Calculated properties

- WZ InP, -2.4% isotropic strain within the (11$\bar{2}$0) plane: WC volume 24.6 Å³/atom; vs observed: unstrained InP (F-43m): volume = 25.41 Å³/atom (diffraction)
- InPd$_{2}$ [Fd$\bar{3}$m]: LDA volume 16.8 Å³/atom
- PtIr$_{5}$ [Cmmm], +1% isotropic strain within the (001) plane: HSE06 volume 14.3 Å³/atom
- SrCsP [R$\bar{3}$m]: SOGGA volume 37.9 Å³/atom
- MoWAl$_{2}$ [Fm$\bar{3}$m]: PET-MAD-S 1.6 (machine-learned potential) volume 15.0 Å³/atom
- Al$_{3}$CuIr$_{2}$Y$_{3}$ [P$\bar{6}$2m]: r²SCAN+rVV10 volume 18.7 Å³/atom
- HgMgSi$_{2}$P$_{4}$ [I$\bar{4}$]: PET-MAD-S 1.6+D3(BJ) (machine-learned potential) volume 20.7 Å³/atom
- RuSrO$_{3}$ [Imma]: PET-OMat-S (machine-learned potential) volume 12.4 Å³/atom; vs observed: RuSrO3 (Pnma): volume = 12.08 Å³/atom (diffraction)
- Al4Sb3As [Pm-3m]: LDA volume 21.5 Å³/atom
- Al$_{2}$In$_{3}$P$_{4}$Sb [Imm2], uniaxially strained by +1.6% along [100]: HSE06 volume 25.3 Å³/atom
- Ba$_{3}$GeS$_{5}$ [P$\bar{4}$3m]: MACE-MPA-0 (machine-learned potential) volume 32.6 Å³/atom; vs observed: Ba3GeS5 (Pnma): volume = 27.49 Å³/atom (296 K, diffraction)
- Ag$_{2}$TeI$_{6}$ [P$\bar{3}$1m]: r²SCAN+D3(BJ) volume 36.2 Å³/atom
- Ga$_{7}$InSe$_{6}$S$_{2}$ [P3m1], uniaxially strained by +2% along [11$\bar{2}$0]: MACE-MPA-0+D3(BJ) (machine-learned potential) volume 24.8 Å³/atom
- AlCuPt$_{2}$ [Fm$\bar{3}$m]: SCAN volume 13.4 Å³/atom
- AlGa$_{2}$P$_{2}$Sb [P3m1], under 3 GPa: PET-MAD-S 1.6 (machine-learned potential) volume 22.1 Å³/atom
- SiGe [I2$_{1}$2$_{1}$2$_{1}$]: PET-OMAD-S (machine-learned potential) volume 21.2 Å³/atom